Calculations on LaYAl₂O₆ in I-42m (ε_[100] = +0.8%, uniaxial) with r2SCAN yield a theoretical smallest valence-to-conduction band gap at the same k-point of 4.234 eV. Calculations on SrPbTi2O6 in Fm-3m (on the lattice of SrCaTi2O6) with HSE06 yield a theoretical smallest valence-to-conduction band gap at the same k-point of 3.497 eV. Calculations on Pb₃HfTi₂O₉ in Cmmm with HSE06 yield a theoretical smallest valence-to-conduction band gap at the same k-point of 3.354 eV. Calculations on Na2H2OS in Pm (-0.8% uniaxial strain along [001]) with WC yield a theoretical smallest valence-to-conduction band gap at the same k-point of 3.320 eV. With r2SCAN, we obtain for antifluorite Li₂Te in Fm-3m (at 2 gigapascals) a theoretical smallest valence-to-conduction band gap at the same k-point of 4.200 eV. Calculations on Mg₆SiSnGe in Imm2 (+0.8% (010) biaxial strain) with HSEsol (remark: doubtful: the step to a band edge, which was taken from another method's bands, may not hold here) yield a theoretical smallest valence-to-conduction band gap at the same k-point of 0.597 eV. With GW (G0W0 from PBE), we obtain for h-BN (ε_[1-100] = -1%, uniaxial) a theoretical smallest valence-to-conduction band gap at the same k-point of 5.153 eV. Experiment gives BN (hexagonal layered, P63/mmc) a smallest direct gap of 6.36 eV (film, 300 K, photocurrent excitation spectroscopy). With revPBE, we obtain for TiSiO₄ in P2 a theoretical smallest valence-to-conduction band gap at the same k-point of 4.076 eV.